Crystal	Space group	System	Method	Remark	Theoretical electronic band gap [eV]	measured
orthorhombic Na₂SiO₃	Cmc2₁, no. 36	-	PBEsol+D3	-	4.0	-
tetragonal Sr₂HfRuO₆	P4/mmm, no. 123	-	HSEsol	doubtful: the run may have ended in a false, metastable or unconverged electronic or spin state	0.0	-
monoclinic Be₂NiZnAl₂	Pm, no. 6	at 8 GPa	DFT (PBE)	-	0.0	-
monoclinic ScCN	C2/m, no. 12	on the lattice of ThCN	HSEsol	-	0.0	-
trigonal ordered Ge₀.₂₅Si₀.₇₅C	P3m1, no. 156	+0.75% biaxial strain in the (0001) plane	HSE06@PBE	-	2.9	-
trigonal ordered MoS₁.₇₅Se₀.₂₅	P3m1, no. 156	at 1 GPa	GLLB-SC	-	0.9	-
monoclinic TaMnGe₄	C2/m, no. 12	-1.2% uniaxial strain along [010]	DFT (PBEsol)	-	0.0	-
trigonal InGa₃Al₂N₆	P3m1, no. 156	-	HSE06@PBE	-	2.0	-
cubic CeOTe	F-43m, no. 216	-	DFT (PBEsol)	-	0.8	-
orthorhombic Ru₇Co	Pmmm, no. 47	+0.8% biaxial strain in the (001) plane	DFT (PBE)	-	0.0	-
rock-salt ZrN	-	+1.5% uniaxial strain along [001]	DFT (r2SCAN)	-	0.0	unstrained ZrN (NaCl type, Fm-3m): band gap 0 eV (a metal, no gap)
orthorhombic SrCaAsI	Pmm2, no. 25	on the lattice of SrCaPI	DFT (LDA)	-	0.6	-
cubic LaAlO3	Pm-3m	+3% uniaxial strain along [110], other dimensions held	GW (G₀W₀@PBE)	-	4.4	unstrained LaAlO3 (perovskite): band gap 5.6 eV (d-state bandgap)
trigonal ordered Mg₀.₂₅Cd₀.₂₅Zn₀.₅S	P3m1, no. 156	-2% uniaxial strain along [0001]	PBE0@PBE	-	3.4	-
HfZrO₃Te	-	sheet	DFT (PBE)	-	1.0	-
SnZnS₂	-	sheet, on the lattice of SnZnSe2	PBE0@PBE	-	2.5	-
cubic Zn₄WO₇	F-43m, no. 216	+1% biaxial strain in the (111) plane	HSE06@PBE	-	4.7	-
chalcopyrite MgSiAs₂	-	-	PBEsol+D3(BJ)	-	1.1	band gap 1.83 eV
rhombohedral ordered Ge₀.₄Si₀.₆	R3m, no. 160	-	GFN1-xTB (tight binding)	-	0.4	-
orthorhombic Pb₂FeNbO₆	Pmm2, no. 25	spins alternating (100) planes	B3LYP	-	3.2	PbFe0.5Nb0.5O3 (perovskite, Cm): band gap 2.67 eV (ceramic)
tetragonal ordered Cd₀.₅Zn₀.₅S	P-4m2, no. 115	-	rev-vdW-DF2	-	1.2	-
trigonal In₂GaSe₃	P-3m1, no. 164	-	DFT (PBE)	-	0.0	-
Bi₂ScSbTe₆	-	sheet	DFT (PBE)	-	0.9	-
KFeTe2	C2/c	-	DFT (PBEsol)	-	0.3	-
W2PtS6	P3m1	-	DFT (LDA)	-	0.0	-
hexagonal MoSeTe	P6₃mc, no. 186	-0.5% biaxial strain in the (0001) plane	GW (G₀W₀@PBE)	-	0.9	-
hexagonal AgCuGa₂O₄	P-6m2, no. 187	on the lattice of InCuGa2O4	DFT (r2SCAN)	-	0.3	-
orthorhombic ZnSiN₂	-	-2% biaxial strain in the (010) plane	HSE06@PBE	-	4.8	-
HfSiO4	I41/amd	-	HSE06@PBE	-	7.4	HfSiO4 (amorphous): band gap 6.0 eV
BiSb3Te6	R3m	-	PBE+D3	doubtful: so small a gap may close between the k-points	0.0	BiSb3Te6 (alloy, R-3m): band gap 0.17 eV (FTIR absorption edge)
monoclinic Ga₇As₃Sb₄	Cm, no. 8	on the lattice of In7As3Sb4	DFT (PBEsol)	-	0.0	-
monoclinic ordered Zr₀.₅Hf₀.₅O₂	P2₁/c, no. 14	-2.25% uniaxial strain along [001]	PBE0@PBE	-	6.4	-